First-principles data

DD-r2SCANH run on ZnV2O6 (space group C2), -3% uniaxial strain along [100], other dimensions held finished: computed E_g^dir = 4.810 eV; vs experiment: unstrained ZnV2O6 (C2/m): smallest direct gap = 2.6 eV (powder, diffuse reflectance)
DFT (r2SCAN) run on Ta4Mn3 (space group I4/mmm), on the lattice of Ta4Mo3 finished: nearest-neighbor distance averaged over all atoms = 2.765 Å, average distance from the Mn site to its 8 nearest neighbors = 2.769 Å
AM05 run on Ca2 Sn1 Zn1 (space group Fm-3m, no. 225) finished: longitudinal sound velocity v_l (polycrystalline) = 4.254 km/s, transverse wave speed c_T in a polycrystalline solid = 2.606 km/s, Debye characteristic temperature from elastic data = 289.8 K
DFT (r2SCAN) run on Al4 Ga2 In1 N7 (space group R3m, no. 160) finished: a = 3.174 Å, cell length c = 54.86 Å, theoretical density = 4.790 g cm⁻³, nearest-neighbor distance averaged over all atoms = 1.913 Å
N12 run on Fe1 Ru1 Ta1 Tl1 (space group F-43m, no. 216) finished: density of states N(E) averaged over approximately E_F ± 0.2 eV = 0.295 states/eV per atom, average Fermi velocity = 2.174 10⁵ m/s, Hill-averaged shear modulus G_H = 87.53 GPa, polycrystalline Young's modulus (Hill) = 231.2 GPa, elastic stiffness coefficient c11 = 324.7 GPa, elastic stiffness coefficient c12 = 160.6 GPa
DFT-PBEsol run on Nb1 Ru6 Ti5 (space group Immm, no. 71) finished: Debye characteristic temperature from elastic data = 477.8 K
rev-vdW-DF2 run on Mo1 Sn1 Te4 (space group Cmc2_1, no. 36) finished: density of states N(E) averaged over approximately E_F ± 0.4 eV = 0.560 states/eV per atom, near-E_F spin polarization = 8.25 %, maximum local spin moment = 0.634 Bohr magnetons
DFT (r2SCAN) run on Au1 Lu2 Ni8 Zn1 (space group P-4m2, no. 115) finished: theoretical density = 11.33 g cm⁻³, nearest-neighbor distance averaged over all atoms = 2.524 Å, a = 4.820 Å, cell length c = 6.823 Å, average distance from the Lu site to its 16 nearest neighbors = 2.860 Å
hybrid DFT (HSE06) run on Au1 Cu1 K2 Se2 (space group C2/m, no. 12), +1.5% biaxial strain in the (010) plane finished: maximum first-shell K–neighbour separation r_max = 3.670 Å, ε_zz (z normal to the (010) plane) = -0.925 %
DFT (LDA) run on Mo3 Ni2 W3 (space group P4mm, no. 99) finished: density of states N(E) averaged over approximately E_F ± 0.2 eV = 0.780 states/eV per atom
DFT (r2SCAN) run on La3 Mg3 Ni1 Pd2 (space group P-62m, no. 189), +1% biaxial strain in the (10-10) plane finished: density of states N(E) averaged over approximately E_F ± 0.2 eV = 0.747 states/eV per atom, total energy per atom referenced to zero strain = 1.046 meV atom⁻¹, average in-plane normal stress (+ tensile, − compressive) = 0.725 GPa
MACE-MPA-0 (machine-learned potential) run on Al3 Co2 W3 (space group P-62m, no. 189), -1.2% biaxial strain in the (11-20) plane finished: total energy per atom referenced to zero strain = 2.561 meV atom⁻¹, average in-plane normal stress (+ tensile, − compressive) = -2.341 GPa
PBEsol+D3(BJ) run on Cl1 I1 Sr1 (space group C2/m, no. 12) (remark: doubtful) finished: m_e* = 0.65 m0
hybrid DFT (HSE06) run on Cs1 F6 Hg1 Sc1 (space group P312, no. 149) finished: computed E_g^dir = 5.401 eV
DFT-PBEsol run on Co1 Ge1 Nb1 (space group Pnma, no. 62), +1.5% uniaxial strain along [001] finished: volume per atom = 13.8 Å^3/atom
DFT (r2SCAN) run on YNi2B2 (space group Fddd), +2% uniaxial strain along [001] finished: a = 5.744 Å, lattice constant b = 9.017 Å, cell length c = 9.478 Å, theoretical density = 6.168 g cm⁻³, nearest-neighbor distance averaged over all atoms = 2.121 Å, shortest bond length from Y to its first coordination sphere = 2.841 Å
DFT (r2SCAN) run on Ir1 Ta1 (space group Cmcm, no. 63) finished: bulk modulus = 274 GPa
HSE12 run on As4 Ca1 La1 Ni4 (space group P4/mmm, no. 123) finished: density of states N(E) averaged over approximately E_F ± 0.2 eV = 0.277 states/eV per atom, Hill-averaged shear modulus G_H = 59.47 GPa, polycrystalline Young's modulus (Hill) = 151.7 GPa, elastic stiffness coefficient c11 = 210.4 GPa, elastic stiffness coefficient c12 = 47.07 GPa, elastic stiffness coefficient c13 = 78.49 GPa
DFT-PBEsol run on BaC2 (space group C2/c) finished: formation enthalpy = 0.13 eV per atom; vs experiment: BaC2 (I4/mmm): formation enthalpy = -74.057 kJ/mol (298 K)
DFT-PBEsol run on B1 Mg2 N3 Zn1 (space group P6_3/mmc, no. 194), -2.25% biaxial strain in the (0001) plane, other dimensions held finished: computed E_g^dir = 0.948 eV
PET-OMat-S (machine-learned potential) run on Cd3 Mg1 Te4 (space group Pm-3m, no. 221) finished: formation enthalpy = -0.41 eV per atom
DFT (r2SCAN) run on Ti4Mn3Rh (space group P4/mmm), -3% uniaxial strain along [110] finished: a = 2.967 Å, cell length c = 12.10 Å, theoretical density = 7.167 g cm⁻³, nearest-neighbor distance averaged over all atoms = 2.516 Å, shortest bond length from Mn to its first coordination sphere = 2.478 Å, maximum first-shell Mn–neighbour separation r_max = 2.628 Å
B1WC run on LN-type ZnTiO3, +2.25% shear strain between [0001] and [1-100] finished: computed E_g^dir = 4.409 eV; vs experiment: unstrained ZnTiO3 (R-3): band gap = 3.1 eV
DFT (LDA) run on Ag1 Au7 Cu1 Sn3 (space group Imm2, no. 44), +2.4% uniaxial strain along [010] finished: density of states N(E) averaged over approximately E_F ± 0.4 eV = 0.300 states/eV per atom